DFT results

Compound  Space group  System  Functional  Remark  Volume per atom [Å³ per atom]  expt.
tetragonal magnesium cadmium mercury telluride MgCdHg2Te4  I-42m, No. 121  -  optB88-vdW  -  35.9  -
orthorhombic sodium cobalt sulfide Na2CoS2  Ibam, No. 72  -  PBEsol  -  19.2  -
tetragonal intermetallic Cu8Ga  I4/mmm, No. 139  -  r2SCAN  -  11.8  -
tetragonal strontium cobalt oxide Sr2Co2O5  P4/mmm, No. 123  -  PBEsol  doubtful  11.8  Sr2Co2O5 (Ima2): volume 13.36 Å³/atom (diffraction)
tetragonal barium vanadium manganese phosphide BaVMnP2  I-4m2, No. 119  -  r2SCAN  doubtful  20.8  -
trigonal molybdenum chromium ruthenium nitride Mo2CrRuN4  P-3m1, No. 164  -  r2SCAN+rVV10  -  9.4  -
B4NP2Sb  P3m1  -  PET-OMat-S (machine-learned potential)  -  11.9  -
monoclinic GaAl5P4As2  Cm, No. 8  (001)-plane biaxial strain: -2%  GFN1-xTB (tight binding)  -  21.1  -
tetragonal intermetallic FeCo4Sn5  P4/mmm, No. 123  -  PBEsol  -  15.0  -
Mn3Co4Al  Cmmm  Cmmm order with 42% unlike pairs  PET-OMat-S (machine-learned potential)  -  11.5  -
trigonal WHfSi3C5  P3m1, No. 156  -  r2SCAN  -  11.9  -
Sc5AsSe4  Immm  -  PBEsol  -  19.7  -
CrPt5  Pm  -  PET-OMat-S (machine-learned potential)  -  15.3  -
hexagonal vanadium germanide V5Ge3  P63/mcm, No. 193  (0001)-plane biaxial strain: +3%  PBEsol  -  14.2  unstrained V5Ge3 (P63/mcm): volume 14.23 Å³/atom (diffraction)
tetragonal intermetallic Hf8V  I4/mmm, No. 139  -  PBEsol  -  20.4  -
trigonal potassium copper manganese chloride KCuMnCl6  P312, No. 149  -  r2SCAN  -  26.3  -
CaCdPH  P63mc  -  MS0  -  19.2  -
tetragonal intermetallic Nb8Mo  I4/mmm, No. 139  -  GFN1-xTB (tight binding)  -  18.7  -
tetragonal lanthanum cobalt germanide LaCoGe6  P4/mmm, No. 123  -  r2SCAN+rVV10  -  19.0  -
hexagonal magnesium tantalum boride MgTa2B6  P6/mmm, No. 191  -  PET-OMat-S (machine-learned potential)  -  9.2  -
trigonal titanium oxide Ti6O  P-31c, No. 163  (10-10)-plane biaxial strain: +3.6%  SevenNet-0 (machine-learned potential)  -  15.7  unstrained Ti6O (P-31c): volume 15.49 Å³/atom (diffraction)
tetragonal intermetallic Ru4Ni5  I4/mmm, No. 139  -  MACE-MPA-0 (machine-learned potential)  -  12.4  -
pyrite-type RuO2  -  -  PBEsol  -  9.3  RuO2 (P42/mnm): volume 10.46 Å³/atom (diffraction)
orthorhombic Mn2SeTe  Pmmn, No. 59  (001)-plane biaxial strain: +1%  PBEsol  not the ground state  20.0  -